formula & space group & system & method & result & experiment \\
\hline
hexagonal Nb$_2$Fe$_3$Co$_9$P$_7$ & P-6, #174 & double counting: fixed, kelvin: 600 & r2SCAN+DMFT at 600 K with a fixed double counting, paramagnetic & DMFT gap in the paramagnetic phase 0.0 eV & - \\
GeSi & P21 & - & r2SCAN & atomic volume 21.3 A^3/atom & - \\
triclinic La$_4$W$_5$ReO$_{24}$ & P1, #1 & - & HSE06 & E$_{form}$ -2.60 eV/atom & - \\
half-Heusler TiFeSb & - & - & r2SCAN & E$_{form}$ -0.35 eV/atom & - \\
trigonal Cs$_3$K(TeO$_3$)$_2$ & P-3, #147 & - & r2SCAN+rVV10 & vertical energy gap from the conduction band edge to the next band up 1.01 eV; closest approach in energy of the top valence band to the next lower band around the VBM 0.06 eV; lowest hole effective mass in any crystal direction 1.42 m0; hole effective mass in the heaviest direction 4.11 m0; splitting between the spin-up and spin-down valence band maxima 0.00 eV; vertical energy spacing from the valence band edge to the next band below 0.29 eV & - \\
SrThB4C2 & R-3m & - & r2SCAN & ρ 6.24 g/cc; formation energy with respect to competing phases 66 meV atom⁻¹; atomization energy per atom 6.39 eV/atom; density of states at the Fermi energy 0.23 per eV per atom & - \\
ThFeGaH2 & P63/mmc & - & r2SCAN & E$_{form}$ -0.41 eV/atom & - \\
orthorhombic Pr$_2$SeS$_2$ & Pnma, #62 & - & the study of doping limits (r2SCAN+rVV10, against HSE06's band edges) & p-type Fermi level limit above E$_v$ -0.05 eV; E$_C$ − E$_F$ at the n-type doping limit -1.69 eV & - \\
hexagonal Sc$_3$GeS$_2$ & P6$_3$22, #182 & - & PBEsol & magnetization M 0.00 μB/atom & - \\
orthorhombic ScCoNi & Imma, #74 & - & r2SCAN & E$_{form}$ -0.35 eV/atom & - \\
rhombohedral Hf$_3$Hg$_2$N$_2$ & R-3m, #166 & - & r2SCANh & calculated E$_g$ 0.00 eV & - \\
scheelite-type scandium vanadate & - & - & HSE06 & calculated direct gap E$_g$^dir 4.12 eV; ρ 4.26 g/cc; formation energy with respect to competing phases 47 meV atom⁻¹ & ScVO4 (I41/amd): optical gap 3.49 eV (77 K, lowest band of the luminescence excitation spectrum), density 3600 kg/m³, or 3.6 g/cm³ \\